Compound  Space group  System  Method  Remark  Result  observed
Mg2OS  Pmmn  neutral S_i, 32-atom supercell, referenced to the pure elements  AM05  doubtful: it includes the strain energy of another functional's geometry  formation energy 2.49 eV  -
Mg2Sn3O8  C2/m  -  PBEsol  -  atomic volume 12.5 Å^3/atom  -
Ag2In3Bi  Fmm2  neutral Bi_In (next to 4 Ag, 3 Bi and 8 In), periodic cell with 36 atoms  r²SCAN  -  average outward movement of the atoms coordinating the defect site 0.026 Å; displacement d_max of the most displaced host atom 0.151 Å  -
MgZn7S5Se3  Cm  Br_S (site 3 of 5), 1 out of 10  LDA  -  computed widest band gap in the vicinity of the Fermi level 1.437 eV; computed ε(lowest unoccupied) − ε(highest occupied) 0.000 eV  -
Rh4Cu  R-3m  (10-11) face, thickness t = 9.2 Å  r²SCAN  -  computed energy gap 0.00 eV  -
MgCdZn6O8  P3m1  neutral Mg-on-Zn antisite (site 1 of 2), 32-atom cell  r2SCAN0  -  computed widest band gap in the vicinity of the Fermi level 3.592 eV; computed ε(lowest unoccupied) − ε(highest occupied) 3.592 eV  -
wurtz-stannite MgCu2SiS4  -  Lu_Mg, 1 out of 4  DD-PBE0  -  computed widest band gap in the vicinity of the Fermi level 2.293 eV; computed ε(lowest unoccupied) − ε(highest occupied) 0.517 eV; M_tot per cell 0.993 μ_B; highest spin magnetic moment among all atomic sites 0.251 μ_B  undoped MgCu2SiS4 (orthorhombic, Pmn21): band gap = 3.2 eV
In4GaTe5  Immm  (010) face, thickness t = 12.3 Å  HSE12s  -  computed energy gap 0.00 eV  -
Mg10LaPd2  P-1  neutral V_Mg (8-fold site), 26-atom supercell, referenced to the pure elements  HSE06  doubtful: it includes the strain energy of another functional's geometry  formation energy 0.70 eV  -
Mg5Ni  P4/mmm  (110) face, thickness t = 8.8 Å  PBEsol  -  density of electronic states g(E) within roughly 0.2 eV on either side of the Fermi level 0.584 states/eV per atom  -
Sr4IrO6  R-3c  Ag_Ir, 1 out of 4  r²SCAN  -  unit-cell parameter a 9.809 Å; lattice constant c 11.87 Å; avg. dopant–NN distance (6 neighbors) 2.252 Å; change in cell volume per atom 1.419 %  -
trirutile LiNbWO6  -  (100) face, thickness t = 7.0 Å  optB88-vdW  -  electron affinity χ 5.10 eV  -
In2Ga3P2Sb3  Cm  (010) surface, 8.5 Å film  HISS+SOC  -  ionisation energy 5.42 eV  -
Pd3In7  Im-3m  As_Pd, 1 out of 12  MACE-MPA-0 (machine-learned potential)  -  energy of substitution 1.56 eV  -
WPt9In2  P4/mmm  neutral Pt_In, 24-atom supercell, referenced to the pure elements  HSE06  doubtful: it includes the strain energy of another functional's geometry  formation energy 2.15 eV  -
TiNb2Mo4Al  R-3m  neutral Al_Mo (14-fold site), periodic cell with 32 atoms  HSE06  -  density of electronic states g(E) within roughly 0.4 eV on either side of the Fermi level 0.756 states/eV per atom  -
K2N2Cl  C2/m  (010) surface, 6.3 Å film  r²SCAN  -  workfunction 1.57 eV  -
HgAl2SeTe3  P1  Sb substituting for Se, 1 in 5  PBEsol  doubtful  M_tot per cell 0.062 μ_B; highest spin magnetic moment among all atomic sites 0.015 μ_B  -
La4Ir2Rh  C2/m  (001) face, thickness t = 12.6 Å  HSE06  -  workfunction 2.73 eV  -
Pb3SeTe2  Pmmn  (100) face, thickness t = 4.5 Å  r²SCAN  -  ionisation energy 4.74 eV  -
Hg2CuTi-type CrFe2Ga  -  -  PBEsol  doubtful  atomic volume 11.6 Å^3/atom  CrFe2Ga (Fm-3m): volume = 12.35 Å³/atom (diffraction)
Ni2CuAl4  R-3m  (10-11) surface, 10.4 Å film  HISS  doubtful: it includes the strain energy of another functional's geometry  surface formation energy 1.99 J/m²  -
Fe2Al  I4_1/amd  (001) face, thickness t = 11.2 Å  LDA  -  total magnetic moment per atom 1.35 μB per atom  -
γ-Nb4N3  -  Na_Nb (5-fold site), 1 out of 20  r2SCAN+rVV10  -  energy of substitution 1.38 eV  -